Q: What does PET-MAD-S 1.6 (machine-learned potential) give for Cd6Te5Se in No. 157?
A: The transverse speed of sound in a polycrystal is 1.513 km/s and the elastic Debye temperature is 156.1 K.

Q: What does LDA give for Cd2OS in P3m1 (at 1.5 GPa) (remark: without LO-TO splitting)?
A: The top optical phonon is 433 cm-1.

Task: estimate the GGA-PBEsol result for YIn2GaN4 in No. 25 (remark: doubtful).
Answer: mean electronic relative permittivity 7.660 and long-wavelength refractive index (mean over directions) 2.768

Task: estimate the GGA-PBEsol result for CdInPSe in No. 160.
Answer: mean electron mass 0.04 m_e

Task: estimate the GGA-PBEsol result for α-stannous sulfide in No. 62 (external pressure of 4 GPa) (remark: without LO-TO splitting).
Answer: top optical phonon 282 cm-1

Q: What does r2SCAN+rVV10 give for Sr2Zn3Al5 in P-4m2?
A: The volume is 21 Å³/atom.

Task: estimate the HSE result for KNa2VO4 in I-42m.
Answer: calculated band gap 5.7 eV

Q: What does BEEF-vdW give for SnCdSeTe in No. 186?
A: The calculated smallest direct gap is 0.685 eV.

Task: estimate the r2SCAN+D3(BJ)-ATM result for SrZrP2O8 in C2/m (remark: without LO-TO splitting).
Answer: top optical phonon 1208 cm-1

Q: What does GGA-PBEsol give for YAgSe2 in No. 12 ((010) plane strained biaxially by +0.5%)?
A: The lowest optical phonon at the zone centre (negative if imaginary) is 53.03 cm⁻¹, the mean electronic relative permittivity is 8.616 and the long-wavelength refractive index (mean over directions) is 2.935.

Q: What does PET-MAD-S 1.6 (machine-learned potential) give for BaVN3 in Cmcm (at 4 GPa)?
A: The lowest optical phonon at the zone centre (negative if imaginary) is -123.2 cm⁻¹.

Task: estimate the r²SCAN result for Sc4SbS4 in No. 87 (in the unit cell of Sc4AsS4).
Answer: density of states within about 0.2 eV of the Fermi level 0.262 states/eV per atom

Task: estimate the MACE-MPA-0 (machine-learned potential) result for Li2MgCdAs2 in No. 115.
Answer: highest zone-centre vibration of the computed cell 320.6 cm⁻¹

Task: estimate the HSE result for Li2Nb2Se3Te in No. 156.
Answer: energy of formation -1.1 eV/atom

Task: estimate the r2SCAN-L result for lanthanum sulfobromide (LaSBr) in No. 129 (remark: doubtful: it includes the strain energy of another functional's geometry).
Answer: energy of formation -2.4 eV/atom

Measurements on BN (hexagonal (layered), P63/mmc) find a smallest direct gap of 6.42 eV (film, 300 K, photocurrent excitation spectroscopy).
Q: What does GFN1-xTB (tight binding) give for r-boron nitride in No. 160 (uniaxially strained by +2% along [11-20], zero transverse strain)?
A: The calculated smallest direct gap is 3.962 eV.

Task: estimate the HSE result for Na2PbSnCl6 in No. 146.
Answer: calculated smallest direct gap 4.338 eV

Task: estimate the LDA result for Li3HF2 in No. 164.
Answer: volume 8 Å³/atom

Q: What does GGA-PBEsol give for H4PbNCl3 in No. 146 (external pressure of 8 GPa)?
A: The volume is 16 Å³/atom.

Q: What does PBEsol+DMFT give for MnTlSn in No. 107?
A: The largest lasting moment of a d shell in the paramagnet is 3.490 μB and the largest instantaneous moment of a d shell is 3.625 μB.

Task: estimate the AM05 result for MnCo4Al2In in Pmmm (remark: doubtful: it includes the strain energy of another functional's geometry).
Answer: energy of formation -0.2 eV/atom

Q: What does r2SCAN-L give for TiMo2Si2C5 in P3m1?
A: The density of states within about 0.2 eV of the Fermi level is 0.373 states/eV per atom.

Task: estimate the SevenNet-0 (machine-learned potential) result for V2MoW in No. 47.
Answer: volume 15 Å³/atom

Q: What does r²SCAN give for In2Ga4PAs5 in No. 25?
A: The lowest optical phonon at the zone centre (negative if imaginary) is 50.93 cm⁻¹.